Within MS2, AsBInP (space group R3m, No. 160) is found to have a theoretical Eg of 0.00 eV.

Within PBE+D3, CO2Pb2 (space group I-4m2, No. 119) (with the lattice vectors of Sn2CO2) is found to have a theoretical Eg of 0.00 eV.

Within vdW-DF2, Ag2Bi2S3Te3 (space group Cm) is found to have a theoretical Eg of 0.00 eV.

Pb4SSe3 (space group P4/mmm) was studied in WC, where its theoretical Eg equals 0.24 eV.

delafossite CuO2Rh ((0001) in-plane biaxial strain of +3%, no out-of-plane cell relaxation) was studied in PBEsol, where its theoretical Eg equals 0.58 eV. In the lab, unstrained CuO2Rh (3-layer polytype, R-3m) shows a band gap of 1.9 eV (powder, absorption edge in diffuse reflectance).

Ge2PbSn (space group Cm, No. 8) was studied in r²SCAN, where its theoretical Eg equals 0.00 eV.

Within r²SCAN, AgAl5MoW (space group P4/mmm, No. 123) ((100) biaxial strain, ε = +3.6%) is found to have a theoretical Eg of 0.00 eV.

α-Mg3Sb2 was studied in LAK (remark: doubtful: the k-points may have missed a band edge, or a crossing of bands), where its theoretical Eg equals 0.49 eV. As measured, it has a band gap of 0.8 eV.